formula, space group, system, theory, result, measured
Pb2FeVO6, I4mm, -, r2SCAN+U, density 7.78 g/cm^3, -
Au2SiTe, P-4m2, -, r2SCAN+rVV10, mean atomic volume 25.7 Å^3/atom, -
Li5TlS4, R-3m, -, r2SCAN, net magnetic moment μ 0.00 μ_B/atom, -
HfPd3, Pm-3m, -, PBE, shear modulus 84.6 GPa; modulus of elasticity in tension 219 GPa, -
Si2O3F2, I-42d, -, the Bethe-Salpeter equation (on r2SCAN's bands), E_b^BSE (lowest singlet exciton) 2.564 eV; E(first bright exciton) − E(S_1) 707 meV; energy of the first non-dark singlet exciton relative to the lowest singlet 288 meV; total oscillator strength density of the lowest-lying bright exciton 0.19 per nm³; lowest bright exciton oscillator strength for optimally polarised light 0.3 per nm³; singlet–triplet energy gap ΔE_ST 264.2 meV, -
davemaoite (CaSiO3), Pm-3m, -, r2SCAN, density 4.24 g/cm^3; E_coh 6.14 eV/atom, "density 4.23 g/cm³ (perovskite, 298 K)"
Mn2O3, Iba2, -, r2SCAN+U, maximum local moment m_max 3.27 μB; net magnetization 0.00 T; ferromagnetic stabilization energy relative to the lowest competing magnetic order -28 meV per magnetic atom, "Mn2O3 (Pbca): ordered moment 3.1 μB (for Mn, 2 K, neutron powder diffraction)"
KGdGeSe4, P2_1, -, PBE, mean atomic volume 30.8 Å^3/atom, -
ordered Rb0.5Li0.5ScS2, R-3m, -, HSE06, theoretical bandgap 2.63 eV, -
BiHfO3F, P4/nmm, -, HSE06, theoretical bandgap 4.59 eV, -
FeThI5Br, P1, -, r2SCAN+U, maximum local moment m_max 3.64 μB; net magnetization 0.00 T; ferromagnetic stabilization energy relative to the lowest competing magnetic order -1 meV per magnetic atom, -
V2AsCl, R-3m, -, r2SCAN, density 4.71 g/cm^3; energy above the convex hull of competing phases 340 meV per atom; E_coh 4.06 eV/atom, -
Ba(PF6)2, P-42_1m, -, DD-r2SCANH with spin-orbit coupling, "bandgap difference (lowest direct − fundamental, DD-r2SCANH) 0.01 eV", -
FeCoB, P6_222, -, r2SCAN, formation energy -0.22 eV/atom, -
MnMoN2, Pbcm, -, r2SCAN, shear modulus 124.8 GPa; modulus of elasticity in tension 321 GPa, -
La3Ru2Rh4Ga9, Cmmm, -, r2SCAN, density 8.57 g/cm^3; E_coh 4.69 eV/atom; DOS at E_F 0.58 per eV per atom, -
Sr3Fe4O8Cl2, R-3, -, PBE, density 3.80 g/cm^3; energy above the convex hull of competing phases -30 meV per atom; E_coh 5.03 eV/atom, -
RbCd3As3, Pm-3n, -, r2SCAN+rVV10, formation energy -0.19 eV/atom, -
Ga2SnBi2, R-3m, -, r2SCAN, mean atomic volume 32.9 Å^3/atom, -
RbBiS2, R-3m, -, HSE06, theoretical bandgap 2.05 eV, "band gap 1.36 eV (300 K, thermal gap)"
MgSn2F6, P-1, -, r2SCAN, shear modulus 9.4 GPa; modulus of elasticity in tension 22.9 GPa, -
K3Co4O8, P-4, -, r2SCAN+U, mean atomic volume 16.0 Å^3/atom, -
Cs4TlBr5, R-3m, -, r2SCAN+rVV10, net magnetic moment μ 0.00 μ_B/atom, -
ordered Na0.5Li0.5O3, I-42d, -, r2SCAN, formation energy -0.57 eV/atom, -
delta-CsPbI3, Pnma, -, r2SCAN+rVV10, shear modulus 8 GPa; modulus of elasticity in tension 20 GPa, -
MnClF, Pmmn, -, r2SCAN+rVV10, net magnetic moment μ 0.00 μ_B/atom, -
ZrCo4Pt, F-43m, -, r2SCAN, net magnetic moment μ 1.12 μ_B/atom, -
Ca4Mn4ScO11, P1, -, r2SCAN+U, mean atomic volume 11.7 Å^3/atom, -
CaCuPt2O6, Cmmm, -, r2SCAN, theoretical minimum vertical gap between the valence and conduction bands 0.84 eV, -
InOF, Fddd, -, r2SCAN, net magnetic moment μ 0.00 μ_B/atom, -
Ca2Pt3, R-3m, -, r2SCAN, net magnetic moment μ 0.00 μ_B/atom, -
Mg3BeSe4, I-42m, compare: mixture, PBEsol, GGA-PBEsol bandgap E_g 2.65 eV, -